Calculated properties

When TiNiCo2 (space group P4/mmm) (at 7.5 GPa) is calculated with MACE-MPA-0 (machine-learned potential), the atomic volume is 11.4 A^3/atom.
When Co<sub>5</sub>Ni<sub>4</sub>Rh (space group P3m1, #156) (-2.25% biaxial strain in the (0001) plane) is calculated with MACE-MPA-0 (machine-learned potential), the atomic volume is 11.0 A^3/atom.
We ran DFT (r2SCAN) on CuPdRh<sub>6</sub> (space group C2/m, #12) and found that its atomic volume is 13.6 A^3/atom.
When As<sub>4</sub>SSc<sub>6</sub>Te (space group C2/m, #12) (-2% uniaxial strain along [001]) is calculated with DFT (PBEsol), the atomic volume is 19.9 A^3/atom.
When CaSn2ZnO4 (space group Imm2) is calculated with SevenNet-l3i5+D3(BJ) (machine-learned potential), the atomic volume is 17.0 A^3/atom.
In experiments on SiSe2 (Ibam), the volume is 28.28 Å³/atom (diffraction). We ran PET-OMat-S+D3(BJ) (machine-learned potential) on SiSe2 (space group P-3m1) and found that its atomic volume is 21.4 A^3/atom.
When Ag<sub>2</sub>Ca<sub>3</sub>Ga (space group P4/mmm, #123) (+2% biaxial strain in the (100) plane) is calculated with DFT (PBEsol), the atomic volume is 24.6 A^3/atom.
Measurements on PbZrO3 (Pbam) find a volume of 14.25 Å³/atom (300 K, diffraction). When PbZrO3 (space group R-3c) is calculated with MACE-MPA-0 (machine-learned potential), the atomic volume is 14.6 A^3/atom.
We ran DFT (PBEsol) on CsHTe (space group P2<sub>1</sub>/m, #11) and found that its atomic volume is 37.2 A^3/atom.
When Zr2CoSi2 (space group C2/m) (+0.75% uniaxial strain along [001]) is calculated with SevenNet-0 (machine-learned potential), the atomic volume is 16.1 A^3/atom.
We ran PET-MAD-S 1.6 (machine-learned potential) on CaIn<sub>2</sub>Pb (space group P4/mmm, #123) and found that its atomic volume is 27.1 A^3/atom.
When MnIrCoAl (space group F-43m) is calculated with SevenNet-0 (machine-learned potential), the atomic volume is 13.0 A^3/atom.